Calculated properties

r2SCAN predicts that YZn2Si2 in C2/m has an average volume per atom of 17.3 Å^3/atom. PBEsol predicts that OsV2 in P-3m1 has an average volume per atom of 13.1 Å^3/atom. HSE06 predicts that CuPt2Ta in I4/mmm has an average volume per atom of 14.7 Å^3/atom. r2SCAN+D3(BJ)+SOC gives monoclinic SiAs in C2/m (at 3 gigapascals) an average volume per atom of 20.8 Å^3/atom. PET-OMAD-S+D3(BJ) (machine-learned potential) gives 4H-SiC (uniaxially strained by +1.6% along [11-20]) an average volume per atom of 10.3 Å^3/atom. In experiments on unstrained SiC (24-layer polytype, R3m), the volume is 10.37 Å³/atom (diffraction). HSE06 gives BaPtGaSn2 in Fmm2 an average volume per atom of 25.2 Å^3/atom. LDA predicts that CuO in P42/mmc (-1.6% uniaxial strain along [100]) has an average volume per atom of 10.2 Å^3/atom. Experimentally, unstrained CuO (C2/c) has a volume of 9.85 Å³/atom (diffraction). HSE06 predicts that BeZn3Se4 in R3m has an average volume per atom of 21.6 Å^3/atom. r2SCAN predicts that AlLuLa2S6 in R3 has an average volume per atom of 23.2 Å^3/atom. r2SCAN+SOC predicts that BiLaRb2Te4 in P2/m has an average volume per atom of 40.5 Å^3/atom. r2SCAN predicts that La6Al3Ga2Ge in C2 has an average volume per atom of 28.6 Å^3/atom. r2SCAN predicts that Zn2SnCdTe4 in I-4 (uniaxially strained by +1.5% along [001]) has an average volume per atom of 34.2 Å^3/atom. Stillinger-Weber (force field) predicts that HgCd3Se4 in P3m1 has an average volume per atom of 27.8 Å^3/atom. r2SCAN+rVV10 predicts that Sr4Ba2Se3Te3 in C2/m has an average volume per atom of 35.6 Å^3/atom. PBEsol predicts that PbMg2S3 in P-3m1 has an average volume per atom of 20.1 Å^3/atom. r2SCAN gives MgO in I4/m an average volume per atom of 14.0 Å^3/atom. In the lab, MgO (Fm-3m) shows a volume of 9.33 Å³/atom (298 K, diffraction). PET-OMat-S (machine-learned potential) predicts that CoCa3C4 in C2/m (remark: doubtful: it relaxed to a cell whose proportions differ from the given one's by over 8%) has an average volume per atom of 15.5 Å^3/atom. B3LYP predicts that ZnPbO2 in Pnma (at 8 gigapascals) has an average volume per atom of 14.6 Å^3/atom. LDA gives alpha-Li3BN2 (at 10 gigapascals) an average volume per atom of 7.9 Å^3/atom. In experiments on Li3BN2 (P42/mnm) at ambient pressure, the volume is 9.45 Å³/atom (diffraction). PET-OMat-S (machine-learned potential) predicts that MoPt5 in Cmmm has an average volume per atom of 15.6 Å^3/atom. HSE06 predicts that SnInRhRu in F-43m has an average volume per atom of 16.3 Å^3/atom. HSE06 gives BeMg3Se4 in R3m an average volume per atom of 24.0 Å^3/atom. r2SCAN predicts that Al2ZnTa in I4/mmm has an average volume per atom of 15.6 Å^3/atom. SevenNet-0+D3(BJ) (machine-learned potential) predicts that ZnTe in P6_422 has an average volume per atom of 25.3 Å^3/atom. As measured, ZnTe (F-43m) has a volume of 28.08 Å³/atom (diffraction).